First-principles data

| formula | space group | system | functional | result | measured |
|---|---|---|---|---|---|
| hexagonal BaCuSn | No. 187 | - | AM05 | density of states within about 0.2 eV of the Fermi level 0.834 states/eV per atom; mean Fermi velocity 3.675 10⁵ m/s | - |
| orthorhombic RuB$_{2}$ | No. 59 | biaxial ε$_{∥}$ = +0.5%, (010) plane | HSE12 | calculated band gap 0.00 eV | unstrained RuB2 (orthorhombic layered, puckered boron honeycomb, Pmmn): band gap = 0 eV (metallic, no gap) |
| tetragonal CdP$_{2}$ | No. 98 | - | r2SCAN | shear modulus (Hill average) 28.73 GPa; Young's modulus (Hill average) 73.09 GPa; elastic constant C11 64.98 GPa; elastic constant C12 46.07 GPa; elastic constant C13 38.07 GPa | - |
| 2H-WSe$_{2}$ | No. 194 | pressurized to 1 GPa | PET-OMat-S+D3(BJ) (machine-learned potential) | mean lattice thermal conductivity at 300 K 35.09 W/(m K); lattice thermal conductivity across the c axis at 300 K 50.66 W/(m K); lattice thermal conductivity along the c axis at 300 K 3.958 W/(m K); mean lattice thermal conductivity at 300 K with a single isotope of each element 38.45 W/(m K) | WSe2 (P63/mmc) at ambient pressure: thermal conductivity = 2.45 W/(m K) (along c, 295 K, time-domain thermoreflectance), thermal conductivity = 40 W/(m K) (in the basal plane, 295 K, time-domain thermoreflectance), thermal conductivity = 2.2 W/(m K) (along c, 295 K, time-domain thermoreflectance) |